According to PBEsol+DMFT, Pd2Fe5Mn in Pmmm has a maximum dynamically screened moment of a d shell in the paramagnetic state of 3.747 μB and a max. d-shell μ_inst of 3.866 μB. According to DFT-HSE06, LiAgBa2Te2F2 in P-4m2 has a theoretical smallest direct gap of 2.911 eV. According to LC-ωPBE, CuRbGe2 in P42/mmc has a theoretical electronic band gap of 5.01 eV. According to SevenNet-l3i5 (machine-learned potential), Mg2Ba2Sb2O in I4/mmm (remark: without LO-TO splitting) has a highest-frequency Γ mode without LO–TO splitting of 270 cm-1. At the DFT-PBEsol level, Pt3Cr in P63/mmc (magnetic moments in a 90° spiral) (remark: doubtful) shows a relative energy (ferromagnetic start = 0) of 0.454 meV per Cr atom. According to DFT-r2SCAN, Sr2HfSnS6 in P4mm has a density of electronic states g(E) within roughly 0.2 eV on either side of the Fermi level of 0.108 states/eV per atom. According to DFT-PBEsol, V2O in P-3m1 has a density of electronic states g(E) within roughly 0.2 eV on either side of the Fermi level of 0.706 states/eV per atom and a Fermi-surface average of v_F of 2.461 10⁵ m/s. According to DFT-r2SCAN, CeCu2Pb2 in I4/mmm has a magnetization M of 0.21 Bohr magnetons per atom. At the DFT-PBEsol level, Cd2Zn2SSeTe2 in Amm2 (-2.4% biaxial strain parallel to (001), zero out-of-plane strain) shows an average nearest-neighbor distance ⟨d_NN⟩ of 2.467 Å, a shortest S–neighbor distance in the first coordination shell of 2.371 Å and a maximum first-shell bond length around sulfur of 2.510 Å. At the DFT-PBEsol level, AuLuSi in P-6m2 (+2.25% axial strain in the [0001] direction) shows a density of electronic states g(E) within roughly 0.2 eV on either side of the Fermi level of 0.259 states/eV per atom, a strain energy of 3.237 meV per atom and a uniaxial tensile stress (negative in compression) of 2.399 GPa. At the DFT-PBEsol level, TaPt in Pm-3m (on the lattice of TaCo) shows a density of electronic states g(E) within roughly 0.2 eV on either side of the Fermi level of 1.122 states/eV per atom, a Fermi-surface average of v_F of 5.716 10⁵ m/s, an elastic stiffness c11 of 271.8 GPa, an elastic stiffness c12 of 621.1 GPa and an elastic stiffness c44 of 115.1 GPa. According to DFT-r2SCAN, Mn5V4 in I4/mmm has a volume of 11.6 Å³ per atom. At the rVV10 level, AgH4C2N3S2 in P21/c shows an a of 4.366 Å, a b-axis length of 16.54 Å, a c-axis lattice parameter of 9.151 Å, a density of 2.602 g/cm^3, an average nearest-neighbor distance ⟨d_NN⟩ of 1.312 Å and a lattice parameter β (conventional cell) of 110.8 deg. Experimentally, AgH4C2N3S2 (P21/c) has a = 4.014 Å (crystal structure redetermination, on the paper's own axes). According to PET-OMAD-S (machine-learned potential), AlCuZr in Imma (-3% axial strain in the [010] direction) has a volume of 15.6 Å³ per atom. According to HSE06+D3, C6F15P in R-3 has an a of 13.46 Å, a c-axis lattice parameter of 10.72 Å, a density of 2.297 g/cm^3, an average nearest-neighbor distance ⟨d_NN⟩ of 1.366 Å, a shortest C–neighbor distance in the first coordination shell of 1.331 Å and a maximum first-shell bond length around carbon of 1.355 Å. As measured, it has a = 13.459, c = 10.811 Å (100 K, diffraction). According to DD-PBE0, TiLiNaTeO6 in R3 has a theoretical smallest direct gap of 5.709 eV and a median optical excitation energy of 10.93 eV.